Computed values

r2SCAN run on rhombohedral NaBrF₆ (R3̄) finished: net magnetic moment μ = 0.0 μ_B/atom
r2SCANh run on hexagonal SrBe₃O₄ (P6₃22) finished: net magnetic moment μ = 0.0 μ_B/atom
PBE run on corundum (alumina) finished: average volume per atom = 9 Å^3/atom [measured: volume = 8.50 Å³/atom (diffraction)]
r2SCAN+rVV10 run on tetragonal Cs₂CuAuBr₆ (I4/mmm) finished: average volume per atom = 31 Å^3/atom
DD-r2SCANH with spin-orbit coupling run on monoclinic Cs₄SnF₆ (Cm) finished: calculated E_g = 6.2 eV
r2SCAN run on KOCN (R3m) finished: average volume per atom = 20 Å^3/atom
r2SCAN run on tetragonal RbYbPt₅ (P4/mmm) finished: average volume per atom = 22 Å^3/atom
r2SCAN+rVV10 run on tetragonal K₂NaGdCl₆ (I4/m) (remark: the magnetic order is undecided) finished: net magnetic moment μ = 0.7 μ_B/atom
PBE run on orthorhombic KCuCoS₂ (Cccm) finished: crystal density = 3.88 g/cm3, energy above the convex hull of competing phases = 77 meV/atom, cohesive energy E_c = 3.68 eV/atom, density of states at the Fermi level = 0.71 per eV per atom
r2SCAN run on cubic ZrFe₄Pt (F4̄3m) finished: crystal density = 10.21 g/cm3, cohesive energy E_c = 5.29 eV/atom, density of states at the Fermi level = 0.929 per eV per atom
r2SCAN run on monoclinic Ga₂Si₂O₇ (C2/m), non-spin-polarized finished: average volume per atom = 10 Å^3/atom
r2SCAN+rVV10 run on monoclinic lead sesquioxide (P2₁/c) finished: average volume per atom = 15 Å^3/atom [measured: volume = 15.28 Å³/atom (diffraction)]
r2SCAN run on cubic Th₃PaO₈ (Pm3̄m) finished: crystal density = 10.10 g/cm3, energy above the convex hull of competing phases = 10 meV/atom, cohesive energy E_c = 8.00 eV/atom
r2SCAN+U run on tetragonal magnesium oxide (I4₁md) finished: crystal density = 3.48 g/cm3 [measured: MgO (periclase, Fm-3m): density = 3.58 g/cm³ (298 K)]
r2SCAN run on NdCuSi (P63/mmc) finished: average volume per atom = 20 Å^3/atom [measured: volume = 20.01 Å³/atom (diffraction)]
r2SCAN+rVV10 run on monoclinic K₃Sc₃Zr₂O₁₀ (Cm) finished: K_0 = 82 GPa